Calculated properties

## MoN (P63/mmc), +2% biaxial strain in the (0001) plane
PBE+rVV10L results
volume: 10 Å³/atom
measured: unstrained MoN (P63mc): volume 10.01 Å³/atom (diffraction)

## BaPbTi2O6 (#225), under an applied pressure of 12 GPa
DFT-PBEsol results
volume: 12 Å³/atom

## LiRuIn2 (Fm-3m)
PET-OMat-S (machine-learned potential) results
volume: 17 Å³/atom
measured: volume 16.69 Å³/atom (diffraction)

## TiNi2Al (Fm-3m)
WC results
volume: 12 Å³/atom